Computed values

trigonal InAlBN3 (space group P3m1)
functional: r2SCAN
CBM effective mass: 0.28 mₑ

orthorhombic Rb2SrSnIBr5 (space group Pmmm)
functional: LAK
calculated E_g (direct): 1.583 eV

orthorhombic HfAlN (space group Pmn2_1)
functional: PBEsol
calculated band gap E_g: 0.00 eV

hexagonal ordered W0.5Mo0.5S2 (space group P-6m2), +1% biaxial strain in the (0001) plane
functional: PBE+D3(BJ)
a-axis lattice constant: 3.182 Å
unit-cell parameter c: 12.06 Å
crystallographic density D_x: 6.404 g cm⁻³
⟨d_NN⟩: 2.410 Å
minimum first-shell distance around W: 2.413 Å
first-shell W bond distance (max.): 2.413 Å

tetragonal PbTiO3 (space group P4mm), +3% biaxial strain in the (001) plane
functional: LDA
relative permittivity ε_r (electronic contribution, averaged over directions): 7.554
orientationally averaged refractive index in the long-wavelength limit: 2.748
experiment: unstrained PbTiO3 (P4mm): electronic permittivity 6.25; unstrained PbTiO3 (tetragonal, P4mm): refractive index 2.75 (at 589 nm)

CsCl-type CsAu (space group Pm-3m)
functional: HSE06@PBE
calculated band gap E_g: 1.24 eV
experiment: band gap 2.5 eV

trigonal LuYO3 (space group P3m1), on the lattice of LaYO3
functional: LDA
⟨d_NN⟩: 2.286 Å
mean distance d_avg of the 7 nearest atoms from the Lu site: 2.410 Å

hexagonal ordered W0.5Mo0.5Te2 (space group P-6m2), +1.6% uniaxial strain along [1-100], other dimensions held
functional: PBE0@PBE
calculated band gap E_g: 1.75 eV

orthorhombic TiNiSi4 (space group Amm2), at 4 GPa
functional: PBEsol
calculated band gap E_g: 0.00 eV

cubic LaLi2In (space group Fm-3m), at 2 GPa
functional: RPBE+D3
remark: without LO-TO splitting
ω_max(Γ): 312 cm-1

B2 LuAu (space group Pm-3m)
functional: PET-MAD-S 1.6 (machine-learned potential)
longitudinal wave velocity of the polycrystalline aggregate: 3.060 km/s
transverse wave speed c_T in a polycrystalline solid: 1.455 km/s
Debye characteristic temperature from elastic data: 175.7 K

2H-WSe2 (space group P63/mmc)
functional: LDA
lowest ω_opt(Γ) (< 0 if imaginary): 25.20 cm-1

monoclinic In2GaAlN4 (space group Pm), +2% uniaxial strain along [010], other dimensions held
functional: PBEsol
harmonic average of the effective mass of holes over crystal directions: 0.273 mₑ
energy difference ΔE with respect to the unstrained lattice: 3.895 meV atom⁻¹
axial stress under uniaxial loading (tensile positive): 4.898 GPa

trigonal YHfZr3AlN2 (space group P3m1), at 5 GPa
functional: PBEsol
average volume per atom: 16.8 Å³/atom

rhombohedral Cs2HfCl3I3 (space group R3m)
functional: PBE
remark: doubtful
unit-cell parameter c: 19.53 Å

trigonal ordered In0.125Al0.875N (space group P3m1), +2% biaxial strain in the (10-10) plane, other dimensions held
functional: MACE-MPA-0+D3(BJ) (machine-learned potential)
energy difference ΔE with respect to the unstrained lattice: 10.76 meV atom⁻¹
mean in-plane stress σ_∥ (positive = tensile): 7.614 GPa

PbSi2N4 (space group Cc), on the lattice of GeSi2N4
functional: HSE06
calculated E_g (direct): 3.192 eV

orthorhombic Ba2SrTi3O9 (space group Cmmm), -2% biaxial strain in the (001) plane
functional: PBEsol
first-shell Ba bond distance (max.): 2.803 Å
out-of-plane strain normal to (001): 1.411 %

orthorhombic Fe2Ni (space group Cmme)
functional: LDA
average volume per atom: 10.4 Å³/atom

orthorhombic Rb2Co3S4 (space group Fmmm)
functional: PBEsol
formation energy per atom: -0.73 eV atom⁻¹

orthorhombic ordered Hf0.6Ti0.4N (space group Immm)
functional: PBE
average volume per atom: 11.0 Å³/atom

cubic CoNiSi (space group F-43m)
functional: LDA
remark: doubtful
formation energy per atom: -0.12 eV atom⁻¹

hexagonal CsMgCl3 (space group P63/mmc), -0.75% uniaxial strain along [0001]
functional: PBE
a-axis lattice constant: 7.454 Å
unit-cell parameter c: 6.212 Å
crystallographic density D_x: 2.929 g cm⁻³
⟨d_NN⟩: 2.758 Å
minimum first-shell distance around Cl: 2.514 Å
first-shell Cl bond distance (max.): 2.514 Å
experiment: unstrained CsMgCl3 (hexagonal, CsNiCl3 type, P63/mmc): a = 7.269, c = 6.187 Å (single crystal, X-ray diffraction), density 3.07 g/cm³ (single crystal, directly measured density)

orthorhombic B4P2AsSb (space group Pmm2)
functional: MACE-MPA-0 (machine-learned potential)
bulk elastic modulus: 158 GPa

trigonal ordered In0.5Ga0.5N (space group P3m1)
functional: MACE-MPA-0 (machine-learned potential)
average volume per atom: 13.8 Å³/atom

orthorhombic TaWMo2Se8 (space group Pmm2)
functional: r2SCAN+D3(BJ)
a-axis lattice constant: 3.342 Å
lattice constant b: 12.92 Å
unit-cell parameter c: 5.790 Å
crystallographic density D_x: 7.892 g cm⁻³
⟨d_NN⟩: 2.537 Å
minimum first-shell distance around W: 2.531 Å

hexagonal Ni3CuIn2 (space group P-6m2), at 6 GPa
functional: PBEsol
a-axis lattice constant: 4.220 Å
unit-cell parameter c: 5.147 Å
crystallographic density D_x: 9.818 g cm⁻³
⟨d_NN⟩: 2.477 Å
minimum first-shell distance around In: 2.436 Å
first-shell In bond distance (max.): 2.758 Å

monoclinic Sc2HfSiO7 (space group Cm)
functional: PBE
crystallographic density D_x: 4.617 g cm⁻³
⟨d_NN⟩: 1.835 Å
a-axis lattice constant: 6.573 Å
lattice constant b: 8.766 Å
unit-cell parameter c: 5.217 Å
lattice parameter β (conventional cell): 102.2 °

rhombohedral TlBiS2 (space group R-3m), at 1 GPa
functional: PET-OMAD-S (machine-learned potential)
average volume per atom: 25.5 Å³/atom
experiment: TlBiS2 (R-3m) at ambient pressure: volume 26.59 Å³/atom (295 K, diffraction)

cubic FePt (space group Pm-3m)
functional: PBE
remark: not the ground state; without LO-TO splitting
ω_max(Γ): 160 cm-1

Hf2SiGe (space group Pmmm), on the lattice of Ti2SiGe
functional: WC
DOS near E_F (about ±0.2 eV): 0.346 states/eV per atom

SnTi3CGe3 (space group Cm)
functional: SevenNet-0 (machine-learned potential)
remark: doubtful: it relaxed to a cell whose proportions differ from the given one's by over 8%
formation energy per atom: -0.25 eV atom⁻¹